Simulation summary

zinc-blende CdS in F-43m by PBEsol (remark: without LO-TO splitting) => highest optical phonon frequency at Γ 235 1/cm; vs measured: CdS (F-43m): highest zone-centre phonon = 246 cm⁻¹ (film, 4.1 nm, 100 K, in situ resonant Raman)
cubic perovskite PbCsF3, (001) in-plane biaxial strain of +1.5%, no out-of-plane cell relaxation by PBE (remark: doubtful; without LO-TO splitting) => highest optical phonon frequency at Γ 144 1/cm
AgRbI2 in P-3m1 by PBEsol (remark: without LO-TO splitting) => highest optical phonon frequency at Γ 97 1/cm
Zr2NP in R-3m by PET-OMat-S (machine-learned potential) (remark: without LO-TO splitting) => highest optical phonon frequency at Γ 437 1/cm
LaCeCu2Sn2 in P-3m1 by MACE-MPA-0 (machine-learned potential) (remark: without LO-TO splitting) => highest optical phonon frequency at Γ 171 1/cm
GaCr3O in Pm-3m, P = 15 GPa by vdW-DF-cx (remark: without LO-TO splitting) => highest optical phonon frequency at Γ 584 1/cm
TiSi3O8 in C2/m, constrained to the TiGe3O8 lattice by PBE (remark: without LO-TO splitting) => highest optical phonon frequency at Γ 721 1/cm
Nb2LiKO6 in R3 by SevenNet-0+D3(BJ) (machine-learned potential) (remark: without LO-TO splitting) => highest optical phonon frequency at Γ 884 1/cm
GaSb by MACE-MPA-0 (machine-learned potential) (remark: without LO-TO splitting) => highest optical phonon frequency at Γ 199 1/cm; vs measured: highest zone-centre phonon = 225.6 cm⁻¹ (zinc blende, Raman scattering)
Al8WTi3 in Amm2 by SevenNet-0 (machine-learned potential) (remark: without LO-TO splitting) => highest optical phonon frequency at Γ 285 1/cm
GdTaP2Cl2 in R-3m by PET-OMat-S (machine-learned potential) (remark: without LO-TO splitting) => highest optical phonon frequency at Γ 361 1/cm
antiperovskite GaFe3C by MACE-MPA-0 (machine-learned potential) (remark: without LO-TO splitting) => highest optical phonon frequency at Γ 590 1/cm
SrKCO3F in P-6m2 by PBE (remark: without LO-TO splitting) => highest optical phonon frequency at Γ 1398 1/cm
SrCaRu2O6 in I-42m by MACE-MPA-0 (machine-learned potential) (remark: without LO-TO splitting) => highest optical phonon frequency at Γ 620 1/cm
LiPdO6Cl in P312 by PBE (remark: without LO-TO splitting) => highest optical phonon frequency at Γ 688 1/cm
AlBNSb in Pmm2 by PBEsol (remark: without LO-TO splitting) => highest optical phonon frequency at Γ 890 1/cm